Simulation summary

Compound, Space group, System, measured, Theory, Result
Ca1 Se4 Sr3, "Cmmm, orthorhombic", -, -, PW91, hole mass (harmonic mean over directions) 0.403 m_e
Cd1 O2 Sn1, "Cm, monoclinic", Cm atomic arrangement with 33% mixed pairs, -, PBE+D3(BJ), energy of formation -1.04 eV/atom
As4 Ga3 In2 N1, "R3m, rhombohedral", -, -, LDA, volume 21.7 Å³/atom
C1 N2 Ti3, "Immm, orthorhombic", -, -, MACE-MPA-0 (machine-learned potential), bulk modulus 285 GPa
cubic BaCl2, "Fm-3m, cubic", -, a = 7.34 Å (fluorite); BaCl2 (Pnma): density 3.89 g/cm³ (298 K), PBEsol, lattice constant a 7.240 Å; density 3.644 g/cm³; mean distance to the nearest neighbour 3.135 Å; shortest distance from Cl to its first shell of neighbours 3.135 Å; longest distance from Cl to its first shell of neighbours 3.135 Å
rutile FeF2, P42/mnm, on the lattice of MnF2, -, PBE0, calculated band gap 4.28 eV
W, "Im-3m, cubic", -, volume 15.85 Å³/atom (diffraction), WC, volume 15.8 Å³/atom
Co1 Fe2 Ni1, "P4/mmm, tetragonal", -1% (001) biaxial strain, -, PBE, net moment 2.02 μB/atom